When F2LuNa3O2 (space group R-3m) is calculated with DFT-r2SCAN, the pressure coefficient of the highest zone-center phonon frequency is 5.39 cm⁻¹ per GPa, the Gruneisen parameter of the highest-frequency Gamma-point phonon is 0.75, the pressure coefficient of the highest-frequency Raman mode is 5.39 cm⁻¹ per GPa, the minimum Grüneisen parameter of zone-center modes above 50 cm⁻¹ is 0.71, the bulk modulus from hydrostatic compression is 72 GPa and the highest zone-centre vibrational wavenumber excluding the longitudinal-optical (LO) shift is 522 cm-1.
Measurements on ZnV2O6 (C2/m) find a highest zone-centre phonon of 914 cm⁻¹ (powder, Raman). When brannerite-type zinc metavanadate (space group C2/m) is calculated with DFT-r2SCAN, the pressure coefficient of the highest zone-center phonon frequency is -12.38 cm⁻¹ per GPa, the Gruneisen parameter of the highest-frequency Gamma-point phonon is -0.39, the pressure coefficient of the highest-frequency Raman mode is -12.38 cm⁻¹ per GPa, the bulk modulus from hydrostatic compression is 30 GPa and the highest zone-centre vibrational wavenumber excluding the longitudinal-optical (LO) shift is 950 cm-1.